Computed values

Within WC, AgMo (Cmmm, no. 65) is found to have a D(E) averaged from about 0.2 eV below to about 0.2 eV above E_F of 0.693 states/eV per atom and a Fermi-surface average of v_F of 5.624 10⁵ m/s.

Within DFT (PBE), V2TaNbO8 (C2/m) (+3% uniaxial strain along [100], other dimensions held) is found to have a total magnetic moment per atom of 0.33 μ_B/atom.

CHf4N4Ti (R3m, no. 160) was studied in DFT (PBE), where its D(E) averaged from about 0.2 eV below to about 0.2 eV above E_F equals 0.329 states/eV per atom.

InAu7O4 (C2/m) was studied in revPBE (remark: doubtful: it includes the strain energy of another functional's geometry), where its heat of formation equals 0.00 eV/atom.

Within BLYP, tetragonal perovskite barium titanate ((110) plane strained biaxially by -1%) (remark: doubtful: it relaxed to a cell whose proportions differ from the given one's by over 8%) is found to have a mean atomic volume of 14.2 Å3/atom. In the lab, unstrained BaTiO3 (P4mm) shows a volume of 12.81 Å³/atom (298 K, diffraction).

Within rev-vdW-DF2, Ge4SSe3 (Pm) (remark: doubtful) is found to have a hole effective mass (harmonic mean over directions) of 0.487 mₑ.

hexagonal boron nitride ((0001) plane strained biaxially by +1.2%) was studied in PBE0@PBE, where its theoretical E_gap equals 5.42 eV. In experiments on unstrained BN (hexagonal, P63/mmc), the band gap is 6.4 eV (approximate).

ordered AlAs0.5Sb0.5 (P3m1, no. 156) (-3% biaxial strain in (0001), no Poisson relaxation) was studied in B3PW91, where its theoretical E_gap equals 1.59 eV.

barium titanium selenide (Amm2, no. 38) was studied in MACE-MPA-0 (machine-learned potential), where its minimum optical phonon frequency ω_min at the Γ point (imaginary modes negative) equals 33.67 cm⁻¹.

Within DFT (PBEsol), Co2Pd (Immm, no. 71) ((001) plane strained biaxially by +3%) is found to have a mean atomic volume of 12.3 Å3/atom.

Within vdW-DF2, GaInO3 (P63/mmc, no. 194) is found to have a mean atomic volume of 12.9 Å3/atom. Experiment gives it a volume of 11.42 Å³/atom (diffraction).

Within DFT (PBE), ordered Sc0.5In0.5N (R-3m, no. 166) (+3% axial strain in the [0001] direction) is found to have a strain averaged over the two transverse directions of -0.514 %.